Computed values

Formula, Space group, System, Method, Remark, Result, lab value
LiV8O12, Cc, -, r²SCAN+U, -, modulus of rigidity 61 GPa; Young modulus 163 GPa, -
trigonal Zr2TiMo4Se14, No. 149, -, r²SCAN+rVV10, -, mass density 5.80 g cm⁻³; signed distance to the hull of all other phases (positive above) 27 meV per atom; E_coh 4.79 eV atom⁻¹, -
cubic TiV6Ga, No. 210, -, r2SCAN, the magnetic order is undecided, total magnetic moment per atom 0.02 μ_B/atom, -
spinel Cu2GeO4, No. 141, -, r²SCAN+U, -, modulus of rigidity 61 GPa; Young modulus 157 GPa, -
rhombohedral PdTiS2, No. 160, -, r²SCAN+rVV10, -, formation energy -1.11 eV atom⁻¹, -
tetragonal TiCo3, No. 139, -, r2SCAN, -, max. atomic moment 1.61 μB; magnetic polarization J 0.91 T; absolute value of the spin polarization at EF 65 %, -
monoclinic N2S3Cl2, No. 4, -, HSE06, -, calculated minimum direct energy gap 1.91 eV, -
triclinic Sr2ZnI6, No. 2, -, r²SCAN+rVV10, -, total magnetic moment per atom 0.00 μ_B/atom, -
triclinic In2WO3, No. 2, -, r2SCAN, -, calculated minimum direct energy gap 0.90 eV, -
FeTe, Cmme, -, r²SCAN+rVV10, -, mean atomic volume 25.1 A^3/atom, FeTe (P63/mmc): volume 17.67 Å³/atom (diffraction)
orthorhombic MnRu2, No. 63, -, PBEsol, -, calculated E_gap 0.00 eV, -
monoclinic Sr2Bi3RuO12, No. 5, -, HSE06, -, calculated E_gap 2.23 eV, -
hexagonal U2Os3Si (0001) surface, No. 194, -, r2SCAN, -, specific surface energy 1.99 J m-2, -
ZnGaSe2, I-42m, -, r²SCAN+rVV10, -, formation energy -0.51 eV atom⁻¹, -
tetragonal Nb2MnB2, No. 127, "double counting: fixed, kelvin: 600", PBEsol+DMFT at 600 K with a fixed double counting, -, "minimum of the magnetic-ion character at the VBM and at the CBM (DMFT, 0 if gapless or if the gap is set by a wide band) 0.00 %", -
rhombohedral Cu2RuWO6, No. 148, -, r2SCAN, -, formation energy -1.32 eV atom⁻¹, -
Al2O3, Cmc21, -, r2SCAN, -, total magnetic moment per atom 0.00 μ_B/atom, -
ScZr4Ti3Fe16, R3m, -, r2SCAN, -, max. atomic moment 2.53 μB; magnetic polarization J 0.94 T; absolute value of the spin polarization at EF 2 %, -
TiCrMnC, P4/mmm, -, PBEsol, -, formation energy -0.39 eV atom⁻¹, -
tetragonal CoAgGe, No. 139, -, r2SCAN, -, formation energy 0.23 eV atom⁻¹, -
Mg3NF3, Pm-3m, -, r2SCAN, -, modulus of rigidity 92 GPa; Young modulus 220 GPa, -
monoclinic Ir2SiO7, No. 15, -, r²SCAN+rVV10, -, max. atomic moment 0.29 μB; magnetic polarization J 0.00 T; absolute value of the spin polarization at EF 0.00 %; energy of the lowest non-ferromagnetic order relative to the ferromagnetic state -13 meV per magnetic atom, -
orthorhombic MgMnB4, No. 55, -, r2SCAN, -, formation energy -0.29 eV atom⁻¹, -
orthorhombic BaIr5B3, No. 69, -, r2SCAN, -, formation energy -0.38 eV atom⁻¹, -